First-principles data

Formula, Symmetry, Functional, Result, experiment
bcc iron, -, PBEsol, c12 169.6 GPa; c44 131.7 GPa; maximum local spin moment 2.124 μB, "C12 140 GPa (α, 298 K), C44 116 GPa (α, 298 K), ordered moment 2.175 μB (α, for Fe, 300 K, spin moment)"
nickel, No. 225, PBEsol, c12 184.7 GPa; c44 151.6 GPa; maximum local spin moment 0.709 μB, "C12 150 GPa (fcc, single crystal, 300 K), C44 124.7 GPa (fcc), ordered moment 0.6 μB (fcc, for Ni, 0 K, neutron diffraction)"
beta-cobalt, -, PBEsol, c12 199.2 GPa; c44 165.5 GPa; maximum local spin moment 1.618 μB; isotropic Poisson ratio (VRH) 0.296; isotropic aggregate V_P 6.497 km/s; shear sound speed (polycrystalline) 3.498 km/s, "C12 160 GPa (298 K), C44 92 GPa (298 K), Poisson's ratio 0.337 (β (fcc), 298 K); Co (P63/mmc): longitudinal speed of sound 5.88 km/s (293 K), transverse speed of sound 3000 m/s; Co (cubic close-packed (fcc), nanocrystalline, Fm-3m): ordered moment 1.8 μB (film, 21.6 nm, for Co, 300 K, SQUID magnetometry)"